Simulation summary

## tetragonal RhRuCaSi2 [I-4m2]
DFT (r2SCAN) results
ρλ along the worst axis: 18.2 ×10⁻¹⁶ Ω m²

## orthorhombic Au4Pd3Y [Immm]
DFT (r2SCAN) results
volume-normalized absorption cross section of a small nanosphere in water (400–700 nm): 16 μm²/μm³
volume-normalized absorption cross section of a small nanosphere in water (700–1350 nm): 6.6 μm²/μm³

## MgZrTi2 [P4mm]
DFT (r2SCAN) results
optical reflectivity R at 450 nm: 59 %
optical reflectivity R at 550 nm: 61 %
optical reflectivity R at 633 nm: 64 %
optical reflectivity R at 650 nm: 64 %

## tetragonal Cu3AgK4F12 [I4/mmm]
r²SCAN+U results
largest magnetic moment from the spin density integrated over an atomic sphere: 0.89 μ_B

## monoclinic FeCoSe4 [P2/m]
r²SCAN+rVV10 results
stiffness coefficient c46: -6.8 GPa

## monoclinic CsGeAsTe3 [P2_1/m]
r²SCAN+rVV10 results
abs(C_Q) for Ge: 29.6 MHz
highest ν_NQR(Ge): 4.93 MHz
electric field gradient V_zz at As: -2.33 ×10²¹ V/m²
η_Q(As): 0.66
abs(C_Q) for As: 17.5 MHz
highest ν_NQR(As): 9.36 MHz

## monoclinic NpRb2I2Br4 [C2/m]
r²SCAN+rVV10 results
energy above the hull (EAH): 23 meV per atom
atomisation energy per atom: 3.42 eV/atom
crystallographic density D_x: 4.70 g/cm^3
DFT+SOC formation energy: -1.699 eV/atom

## orthorhombic CdCsP3O9 [Pnma]
hybrid DFT (HSE06) results
calculated energy band gap: 6.42 eV

## monoclinic C12H14N4O2 [P2_1/c]
r²SCAN+rVV10 results
electron effective mass for density of states calculations: 5.2 mₑ
conduction band effective density of states N_c at 300 K: 2.9e+20 per cm³
energy separation between the two lowest conduction bands: 0.00 eV
m_h: 13 mₑ
hole DOS mass m_dh: 10 mₑ
hole effective density of states (Nv) at 300 K: 8.4e+20 per cm³

## tetragonal AgCu3Ti8 [P4/mmm]
DFT (r2SCAN) results
spectral extent of optical hyperbolicity: 0.00 eV
average interband ε₂ between 800 and 2500 nm: 40

## Sr3Zn9In2 [Immm]
DFT (r2SCAN) results
Zn–Zn nearest-neighbor distance: 2.62 Å
d_NN(Zn–In): 2.77 Å
d_NN(Sr–Zn): 3.18 Å

## orthorhombic Ag6BaO4 [Pnna]
DFT (r2SCAN) results
atomic volume: 17.5 Å^3/atom
expt.: volume = 17.40 Å³/atom (diffraction)

## triclinic GdLa5N6 [P1]
DFT (r2SCAN) results
atomic volume: 18.2 Å^3/atom

## monoclinic Ga3Rh2Mg2 [C2/m]
DFT (r2SCAN) results
unscreened Drude ħω_p: 4.66 eV
lowest principal unscreened plasma frequency: 3.59 eV
lowest plasmon energy ħω_pl: 16.00 eV
−ε′/ε″ (633 nm): 0.03
solar absorptance α_s (opaque): 40 %
VLT (10 nm film): 29 %

## orthorhombic SnPbMg2Cs4 [Amm2]
DFT (r2SCAN) results
m_e*: 0.31 mₑ

## tetragonal Ti8N5 [P-4m2]
DFT (r2SCAN) results
shear modulus: 105 GPa
modulus of elasticity: 271 GPa
Poisson's coefficient ν: 0.29
crystallographic density D_x: 5.02 g/cm^3
bulk modulus under hydrostatic loading: 219 GPa
universal anisotropy: 0.43

## orthorhombic In2Ag9Ca3 [Immm]
DFT (r2SCAN) results
interband part of Im ε(ω) at a photon energy of 3 eV: 3.8
interband part of Im ε(ω) at a photon energy of 5 eV: 4.3

## rhombohedral CuSmPCl [R-3m]
r²SCAN+rVV10 results
hole effective mass m_h* in the (001) plane: 1.3 mₑ
m_h* along c: 18 mₑ

## monoclinic HgTlIF2 [P2_1/m]
hybrid DFT (HSE06) results
calculated minimum direct band gap: 2.61 eV
calculated SOC-corrected band gap: 2.09 eV
calculated smallest same-k valence-to-conduction gap with SOC: 2.38 eV

## cubic V4AlS8 [F-43m]
r²SCAN + SOC results
V orbital moment for magnetization along the a axis: -0.012 μ_B

## Zr2NiRu [P4/mmm]
DFT (r2SCAN) results
lightness (L*): 75
a* value: -1
b* (CIELAB color): 6
C* value in CIELAB color space: 6

## monoclinic CuTi8Sb2 [C2/m]
DFT (r2SCAN) results
titanium 3d density of states at the Fermi energy per eV per titanium atom: 0.90
copper 3d density of states at the Fermi energy per eV per copper atom: 0.068
antimony 5s density of states at the Fermi energy per eV per antimony atom: 0.012
antimony 5p density of states at the Fermi energy per eV per antimony atom: 0.087

## monoclinic LiHI [C2/m]
hybrid DFT (HSE06) results
calculated minimum direct band gap: 6.09 eV
calculated SOC-corrected band gap: 5.44 eV
calculated smallest same-k valence-to-conduction gap with SOC: 5.77 eV

## monoclinic BiS2 [C2/m]
hybrid DFT (HSE06) results
calculated energy band gap: 1.69 eV
expt.: band gap = 1.1 eV (monoclinic high-pressure phase, powder, UV-Vis-NIR spectroscopy)

## monoclinic Zn5Au2Ba5 [C2/m]
DFT (r2SCAN) results
atomic volume: 32.3 Å^3/atom

## YScRu [P-62m]
DFT (r2SCAN) results
optical reflectivity R at 450 nm: 58 %
optical reflectivity R at 550 nm: 58 %
optical reflectivity R at 633 nm: 55 %
optical reflectivity R at 650 nm: 56 %

## triclinic NaLaSe2O8 [P-1]
DFT (r2SCAN) results
energy above the hull (EAH): 6 meV per atom
atomisation energy per atom: 4.42 eV/atom
crystallographic density D_x: 4.25 g/cm^3

## monoclinic Ca4LaO10B3 [Cm]
hybrid DFT (HSE06) results
calculated energy band gap: 6.06 eV

## rhombohedral W2Ba3O9 [R-3m]
DFT (r2SCAN) results
in-plane electron effective mass m*_ab: 0.98 mₑ
electron effective mass along c: 1.8 mₑ

## tetragonal Bi4ZnAg3Ba2 [P-4m2]
r²SCAN+rVV10 results
lightness (L*): 76
a* value: -2
b* (CIELAB color): -3
C* value in CIELAB color space: 3

## tetragonal Al3CuPd4 [P4/mmm]
DFT (r2SCAN) results
remark: metallic, and in good metals electrons carry most of the heat
electronic thermal conductivity from the Wiedemann–Franz law at 300 K: 96 W/(m·K)
Pugh's ductility index (B/G): 3.46
speed of sound (longitudinal): 5.28 km s⁻¹
transverse elastic wave velocity v_t: 2.41 km s⁻¹
average sound velocity: 2.72 km s⁻¹
Debye temperature (Θ_D): 336 K
minimum lattice thermal conductivity κ_min: 0.97 W/(m·K)

## cubic K3SbO3 [P2_13]
DFT (r2SCAN) results
d_NN(Sb–O): 1.94 Å
d_NN(K–O): 2.62 Å